Computed values

CrCsBr3 (space group C2/m) by DFT-PBEsol -> formation energy -1.2 eV atom⁻¹
Mo3WTa3 (space group R3m) by DFT-PBE (remark: doubtful: it includes the strain energy of another functional's geometry) -> formation energy -0.1 eV atom⁻¹
CdKCsSe2 (space group P-4m2) by vdW-DF-C09 -> average volume per atom 35 Å³/atom
SnVSe4 (space group P2/m) by PBE+D3(BJ) -> unit-cell parameter a 5.707 Å, cell length b 3.531 Å, lattice parameter c 6.668 Å, density ρ 6.005 g/cm³, mean NN distance 2.540 Å, conventional-cell β 92.27 °
NiMgLiF6 (space group P-31c) by PBE+U -> maximum local spin moment 2.340 Bohr magnetons
Y2NF2Br (space group P-6m2), under 4.5 GPa by DFT-PBEsol -> calculated direct band gap 2.565 eV
SnZnCu2S4 (space group I-4) by PET-OMat-S (machine-learned potential) -> average volume per atom 20 Å³/atom; vs measured: volume = 20.02 Å³/atom (293 K, diffraction)
Ni2Co3Si10 (space group I4/mmm), (110) biaxial strain, ε∥ = -2.4%, ε⊥ = 0 by DFT-PBE -> mean NN distance 2.280 Å, shortest Co–neighbor distance in the first coordination shell 2.266 Å, longest Co–X distance (X = first-shell neighbor) 2.299 Å